{"formula": "trigonal Mo2WO9", "sg": "P-3m1, No. 164", "xc": "GGA-PBEsol", "lattice constant a [Å]": 5.363, "lattice constant c [Å]": 6.566, "density [g/cm³]": 5.276, "mean distance to the nearest neighbour [Å]": 1.895, "shortest distance from W to its first shell of neighbours [Å]": 1.900, "longest distance from W to its first shell of neighbours [Å]": 1.900}
{"formula": "trigonal Cu2CdSnO4", "sg": "P-3m1, No. 164", "case": "at 4 GPa", "xc": "GGA-PBEsol", "lattice constant a [Å]": 3.346, "lattice constant c [Å]": 11.50, "density [g/cm³]": 6.291, "mean distance to the nearest neighbour [Å]": 1.887, "shortest distance from O to its first shell of neighbours [Å]": 1.744, "longest distance from O to its first shell of neighbours [Å]": 1.844}
{"formula": "hexagonal Ti4GaAlC2", "sg": "P-6m2, No. 187", "xc": "GGA-PBEsol", "lattice constant a [Å]": 3.042, "lattice constant c [Å]": 13.47, "density [g/cm³]": 4.802, "mean distance to the nearest neighbour [Å]": 2.278}
{"formula": "gamma-AlH3", "xc": "GGA-PBEsol", "lattice constant a [Å]": 5.420, "lattice constant b [Å]": 7.348, "lattice constant c [Å]": 5.745, "density [g/cm³]": 1.307, "mean distance to the nearest neighbour [Å]": 1.712, "shortest distance from H to its first shell of neighbours [Å]": 1.691, "lab value": "a = 5.381, b = 7.356, c = 5.775 Å (synchrotron X-ray powder diffraction, on the paper's own axes); AlH3 (α, R-3c): density 1.477 g/cm³"}
{"formula": "monoclinic Hf3ScTi4Si8", "sg": "Pm, No. 6", "case": "+0.8% biaxial strain in the (001) plane", "xc": "GGA-PBEsol", "lattice constant a [Å]": 6.771, "lattice constant b [Å]": 3.698, "lattice constant c [Å]": 10.15, "density [g/cm³]": 6.512, "mean distance to the nearest neighbour [Å]": 2.521, "shortest distance from Hf to its first shell of neighbours [Å]": 2.662}
{"formula": "monoclinic Ni3Cu3Sn2", "sg": "Pm, No. 6", "xc": "GGA-PBE", "lattice constant a [Å]": 4.558, "lattice constant b [Å]": 4.346, "lattice constant c [Å]": 5.526, "density [g/cm³]": 9.164, "mean distance to the nearest neighbour [Å]": 2.586, "β of the conventional cell [°]": 90.10}
{"formula": "fluorite CeO2", "case": "+2% biaxial strain in the (111) plane", "xc": "GGA-PBEsol", "lattice constant a [Å]": 5.432, "density [g/cm³]": 7.140, "mean distance to the nearest neighbour [Å]": 2.294, "shortest distance from Ce to its first shell of neighbours [Å]": 2.294, "longest distance from Ce to its first shell of neighbours [Å]": 2.371, "strain normal to the (111) plane [%]": -2.149, "lab value": "unstrained CeO2 (cubic, Fm-3m): density 7.3 g/cm³; unstrained CeO2 (fluorite type, Fm-3m): a = 5.409 Å"}
{"formula": "orthorhombic SrTiO2Se", "sg": "Pmm2, No. 25", "case": "at 2.5 GPa", "xc": "LDA", "lattice constant a [Å]": 3.808, "lattice constant b [Å]": 4.772, "lattice constant c [Å]": 4.425, "density [g/cm³]": 5.089, "mean distance to the nearest neighbour [Å]": 2.146, "shortest distance from O to its first shell of neighbours [Å]": 1.725}
{"formula": "hexagonal ScNi6Si6", "sg": "P6/mmm, No. 191", "xc": "GGA-PBE", "lattice constant a [Å]": 4.934, "lattice constant c [Å]": 7.590}
{"formula": "trigonal Au3Bi3In2Sn", "sg": "P3m1, No. 156", "case": "+1% biaxial strain in the (0001) plane", "xc": "GGA-PBE", "lattice constant a [Å]": 4.874, "lattice constant c [Å]": 12.10, "density [g/cm³]": 10.45, "mean distance to the nearest neighbour [Å]": 2.937, "shortest distance from Au to its first shell of neighbours [Å]": 2.823, "longest distance from Au to its first shell of neighbours [Å]": 3.207}
{"formula": "rhombohedral CuAlTi2O6", "sg": "R3, No. 146", "case": "-1.2% biaxial strain in the (0001) plane", "xc": "r²SCAN", "lattice constant a [Å]": 4.954, "lattice constant c [Å]": 13.60, "density [g/cm³]": 4.866, "mean distance to the nearest neighbour [Å]": 1.889, "shortest distance from Al to its first shell of neighbours [Å]": 1.883, "longest distance from Al to its first shell of neighbours [Å]": 1.959}
{"formula": "trigonal Ti2CrN3", "sg": "P-3m1, No. 164", "case": "+3% uniaxial strain along [0001]", "xc": "GGA-PBE", "lattice constant a [Å]": 2.979, "lattice constant c [Å]": 7.397, "density [g/cm³]": 5.543, "mean distance to the nearest neighbour [Å]": 2.107, "shortest distance from Ti to its first shell of neighbours [Å]": 2.126, "longest distance from Ti to its first shell of neighbours [Å]": 2.135}